Simulation summary

Rb₂PdC₂ (P-3m1, no. 164) by MACE-MPA-0 (machine-learned potential) → cell volume per atom 25.7 Å3/atom; vs measured: volume = 26.30 Å³/atom (diffraction)
ordered Ge₀.₈Si₀.₂ (C2/m, no. 12), (100) in-plane biaxial strain of +1.6%, no out-of-plane cell relaxation by revPBE → calculated energy band gap 0.00 eV; vs measured: unstrained Ge0.8Si0.2 (diamond, random alloy, Fd-3m): band gap = 0.85 eV (300 K)
MnFeSe₂ (P-3m1, no. 164), under uniaxial strain of -1.6% in the [0001] direction by optB88-vdW → net magnetic moment μ 1.24 Bohr magnetons per atom
CoNiGeSi (Pmmm, no. 47), at a pressure of 3 GPa by DFT (PBEsol) → a-axis lattice constant 2.802 Å, b 4.016 Å, unit cell dimension c 4.019 Å, volumetric mass density 8.018 g cm⁻³, average nearest-neighbor distance ⟨d_NN⟩ 2.448 Å, shortest bond length from Ge to its first coordination sphere 2.448 Å
GaSe (P6₃/mmc, no. 194), initial structure: wurtzite by DFT-LDA → mean density of states in a window of roughly ±0.2 eV centred on E_F 0.365 states/eV per atom, E − E(R3m) 226.2 meV atom⁻¹
Ni₃In₂S₂ shandite, under uniaxial strain of +1.5% in the [0001] direction by DFT (PBE) → cell volume per atom 16.7 Å3/atom
L10 CoPt by WC → mean density of states in a window of roughly ±0.2 eV centred on E_F 1.155 states/eV per atom, average band velocity magnitude at E_F 3.759 10⁵ m/s, spin polarization ratio near the Fermi energy -64.18 %, maximum spin magnetic moment on a single atom 1.891 μ_B; vs measured: ordered moment = 1.7 μB (for Co, on a powder)
PbSnNSb (P3m1), on the lattice of PbZrNSb by DFT (PBE) → average nearest-neighbor distance ⟨d_NN⟩ 2.434 Å, Sn-site bond length averaged over the 3 nearest neighbours 2.184 Å
CsPbI₃ (I4/mcm, no. 140) by DFT (PBEsol) → conduction-band effective mass 0.17 m0
Gd₂CuO₄ (I4/mmm, no. 139) by DFT (PBE) → net magnetic moment μ 1.99 Bohr magnetons per atom
PtMoS₄ (P-3m1, no. 164) by GFN1-xTB (tight binding) (remark: doubtful: it relaxed to a cell whose proportions differ from the given one's by over 8%; without LO-TO splitting) → maximum zone-center phonon frequency (no LO-TO splitting) 321 cm-1
PbGeCSi (P3m1, no. 156), (0001)-plane biaxial strain: -2.4% by DFT (PBEsol) → a-axis lattice constant 3.727 Å, unit cell dimension c 12.64 Å, volumetric mass density 6.987 g cm⁻³, average nearest-neighbor distance ⟨d_NN⟩ 2.198 Å, shortest bond length from C to its first coordination sphere 1.873 Å, longest C–neighbour distance in the first coordination sphere 2.287 Å
Hf₃SiO₈ (Immm, no. 71), (100)-plane biaxial strain: -1.5% by PET-OMat-S (machine-learned potential) → cell volume per atom 11.2 Å3/atom
FeCu (R-3m, no. 166) by LAK → net magnetic moment μ 1.41 Bohr magnetons per atom; vs measured: FeCu (alloy, Fm-3m): saturation moment per atom = 1.162 μB (0 K, saturation magnetization)
L12 PtNi3 (Pm-3m), at 6 GPa by DFT (PBE) → cell volume per atom 11.9 Å3/atom
Cd₃Mg₄O₇ (Imm2, no. 44), under uniaxial strain of +0.5% in the [010] direction by DFT (PBEsol) → hole effective mass (harmonic mean over directions) 1.453 m0, strain energy E_s 0.082 meV atom⁻¹, axial stress under uniaxial loading (tensile positive) 0.448 GPa
rocksalt TaN by r2SCAN meta-GGA → mean density of states in a window of roughly ±0.2 eV centred on E_F 0.365 states/eV per atom, average band velocity magnitude at E_F 10.48 10⁵ m/s, VRH shear modulus G 103.3 GPa, isotropic Young's modulus in the Voigt–Reuss–Hill (VRH) scheme 282.2 GPa, elastic tensor component C11 743.2 GPa, elastic tensor component C12 157.1 GPa; vs measured: TaN (ε, P-62m): Young's modulus = 575.65 GPa (293 K)
Pb₃SnTi₂O₉ (Cm, no. 8) by r²SCAN+SOC → cell volume per atom 13.1 Å3/atom
ordered SrZr₀.₅Hf₀.₅O₃ (I4/m, no. 87), (110) in-plane biaxial strain of +3%, no out-of-plane cell relaxation by DFT (PBEsol) → average nearest-neighbor distance ⟨d_NN⟩ 2.214 Å, shortest bond length from O to its first coordination sphere 2.073 Å, longest O–neighbour distance in the first coordination sphere 2.145 Å
ordered SnSi₁.₅Ge₀.₅C₂ (Cm, no. 8) by SevenNet-l3i5 (machine-learned potential) → VRH shear modulus G 67.33 GPa, isotropic Young's modulus in the Voigt–Reuss–Hill (VRH) scheme 174.4 GPa, elastic tensor component C11 226.0 GPa, elastic tensor component C12 86.82 GPa, elastic tensor component C13 92.09 GPa, elastic tensor component C33 294.1 GPa
CdCl₂ (R-3m, no. 166) by rev-vdW-DF2 → cell volume per atom 25.4 Å3/atom; vs measured: volume = 24.94 Å³/atom (diffraction)
AgRu₃ (Pm-3m, no. 221) by PBE+D3(BJ) (remark: without LO-TO splitting) → maximum zone-center phonon frequency (no LO-TO splitting) 229 cm-1
TiTaW₂Mo₄ (R-3m, no. 166) by SevenNet-0 (machine-learned potential) → lowest zone-centre optic mode frequency (negative when imaginary) 74.53 cm-1
AgAl (P-6m2, no. 187), (0001)-plane biaxial strain: +0.8% by PET-MAD-S 1.6 (machine-learned potential) → lowest zone-centre optic mode frequency (negative when imaginary) 120.7 cm-1
Zr3Si5Ge8 (Pmm2) by DFT (PBE) → E_f 0.22 eV/atom
AgZr₂ (Fd-3m, no. 227) by WC → mean density of states in a window of roughly ±0.4 eV centred on E_F 1.329 states/eV per atom
MgCd₂NiO₄ (P3m1, no. 156) by DFT-LDA → calculated energy band gap 0.00 eV
Lu₃NTe₃ (P-62m, no. 189) by DFT (PBE) (remark: without LO-TO splitting) → maximum zone-center phonon frequency (no LO-TO splitting) 639 cm-1
ordered ZnS₀.₅Se₀.₅ (R3m, no. 160), under uniaxial strain of -1.2% in the [0001] direction by PBE0@PBE → calculated E_g (direct) 3.375 eV
Na₂ZnSiO₄ (Pc, no. 7), (001) in-plane biaxial strain of +2.4%, no out-of-plane cell relaxation by HSE06@PBE → calculated energy band gap 4.91 eV
GaBP2 (P-4m2) by revPBE → VRH shear modulus G 77.77 GPa, isotropic Young's modulus in the Voigt–Reuss–Hill (VRH) scheme 185.4 GPa, elastic tensor component C11 210.4 GPa, elastic tensor component C12 24.01 GPa, elastic tensor component C13 57.58 GPa
TaSiC₂ (P6₃mc, no. 186) by SevenNet-l3i5 (machine-learned potential) → E_f -0.01 eV/atom